Calculated properties

| Crystal | Space group | System | measured | Method | Remark | Result |
|---|---|---|---|---|---|---|
| FePdS2 | P-6m2, no. 187 | -2% uniaxial strain along [0001] | - | DFT-PBEsol | - | lattice constant a 3.075 Å; density ρ 6.443 g/cm3; average distance from each atom to its closest neighbor 2.222 Å; average transverse strain 0.658 % |
| Ni4V2Ge5 | Ibam | +1% uniaxial strain along [100] | - | DFT-r2SCAN | - | lattice constant a 7.051 Å; unit cell dimension b 16.94 Å; lattice constant c 5.036 Å; density ρ 7.725 g/cm3; average distance from each atom to its closest neighbor 2.398 Å; d_min(Ge–first shell) 2.334 Å |
| TeSO4 | C2/c, no. 15 | at 2 GPa | - | HSE06+D3 | - | lattice constant a 7.504 Å; unit cell dimension b 11.55 Å; lattice constant c 5.164 Å; density ρ 3.600 g/cm3; average distance from each atom to its closest neighbor 1.664 Å; d_min(S–first shell) 1.431 Å |
| Zr4TaN4 | I4/m, no. 87 | - | - | DFT-r2SCAN | - | lattice constant a 7.091 Å; lattice constant c 4.639 Å; density ρ 8.570 g/cm3; average distance from each atom to its closest neighbor 2.218 Å; d_min(Ta–first shell) 2.208 Å; longest center-to-vertex distance in the Ta coordination polyhedron 2.208 Å |
| C6H6N4O2 | P-1 | - | a = 5.025, b = 7.098, c = 10.12 Å (single crystal, 153 K, single-crystal diffraction, on the paper's own axes) | HSE06+D3 | - | lattice constant a 5.025 Å; unit cell dimension b 7.034 Å; lattice constant c 10.08 Å; density ρ 1.665 g/cm3; average distance from each atom to its closest neighbor 1.150 Å; d_min(N–first shell) 1.011 Å |
| CaCePd2As2 | Pmma, no. 51 | -1.6% uniaxial strain along [001] | - | DFT-PBEsol | - | lattice constant a 7.666 Å; unit cell dimension b 4.341 Å; lattice constant c 7.286 Å; density ρ 7.435 g/cm3; average distance from each atom to its closest neighbor 2.659 Å; d_min(Pd–first shell) 2.445 Å |
| Sn4Si3 | R3m | +1% biaxial strain in the (0001) plane | - | DFT-r2SCAN | - | lattice constant a 4.343 Å; lattice constant c 73.92 Å; density ρ 4.614 g/cm3; average distance from each atom to its closest neighbor 2.604 Å; d_min(Sn–first shell) 2.601 Å; longest center-to-vertex distance in the Sn coordination polyhedron 2.832 Å |
| manganese disulfide | P6_3mc, no. 186 | -2.4% biaxial strain in the (0001) plane | unstrained MnS2 (Pa-3): density 3.46 g/cm³ | rev-vdW-DF2 | - | lattice constant a 3.219 Å; lattice constant c 11.50 Å; density ρ 3.831 g/cm3; average distance from each atom to its closest neighbor 2.309 Å; d_min(Mn–first shell) 2.307 Å; longest center-to-vertex distance in the Mn coordination polyhedron 2.312 Å |
| InGa2B2Bi5 | R3m, no. 160 | +1.2% biaxial strain in the (0001) plane | - | DFT-r2SCAN | - | lattice constant a 4.331 Å; lattice constant c 53.84 Å; density ρ 7.521 g/cm3; average distance from each atom to its closest neighbor 2.564 Å; d_min(In–first shell) 2.851 Å; longest center-to-vertex distance in the In coordination polyhedron 2.915 Å |
| NiCO3 | R-3c | +2% uniaxial strain along [1-100] | unstrained NiCO3 (R-3c): density 4.39 g/cm³ (anhydrous); unstrained NiCO3 (calcite type, R-3c): a = 4.598, c = 14.723 Å (299 K, X-ray diffraction) | DFT-r2SCAN | not the ground state | lattice constant a 4.661 Å; lattice constant c 14.51 Å; density ρ 4.388 g/cm3; average distance from each atom to its closest neighbor 1.444 Å; d_min(Ni–first shell) 2.057 Å; longest center-to-vertex distance in the Ni coordination polyhedron 2.089 Å |
| C14H24Si2 | C2/m, no. 12 | at 0.5 GPa | C14H24Si2 (C2/m): a = 14.083, b = 10.649, c = 5.723 Å (single crystal, 173 K, single-crystal X-ray diffraction, on the paper's own axes) | HSE06+D3 | - | lattice constant a 13.72 Å; unit cell dimension b 10.36 Å; lattice constant c 5.501 Å; density ρ 1.105 g/cm3; average distance from each atom to its closest neighbor 1.132 Å; d_min(C–first shell) 1.082 Å |
| Sr2NiO2Cl2 | I4/mmm, no. 139 | spins alternating (001) planes | Sr2NiO2Cl2 (I4/mmm): a = 4.039 Å (295 K, synchrotron powder XRD) | DFT-PBEsol | - | lattice constant a 3.855 Å; lattice constant c 16.00 Å; density ρ 4.704 g/cm3; average distance from each atom to its closest neighbor 2.404 Å |
| In7Te | Fm-3m | - | - | DFT-r2SCAN | - | lattice constant a 9.617 Å; density ρ 6.955 g/cm3; average distance from each atom to its closest neighbor 3.400 Å; d_min(Te–first shell) 3.400 Å; longest center-to-vertex distance in the Te coordination polyhedron 3.400 Å |
| Mn4Ni5 | I4/mmm | -3% biaxial strain in the (001) plane | - | DFT-PBEsol | not the ground state | lattice constant a 7.250 Å; lattice constant c 3.727 Å; density ρ 8.702 g/cm3; average distance from each atom to its closest neighbor 2.372 Å; d_min(Ni–first shell) 2.346 Å; longest center-to-vertex distance in the Ni coordination polyhedron 2.539 Å |
| ordered Cd0.125Zn0.875O | P3m1, no. 156 | - | - | DFT-HSE06 | - | lattice constant a 3.291 Å; lattice constant c 21.40 Å; density ρ 5.775 g/cm3; average distance from each atom to its closest neighbor 1.993 Å |
| K4AuCuAsP | Cm, no. 8 | at 2 GPa | - | DFT-HSE06 | - | lattice constant a 7.481 Å; unit cell dimension b 9.713 Å; lattice constant c 5.790 Å; density ρ 4.127 g/cm3; average distance from each atom to its closest neighbor 2.800 Å; d_min(K–first shell) 3.288 Å |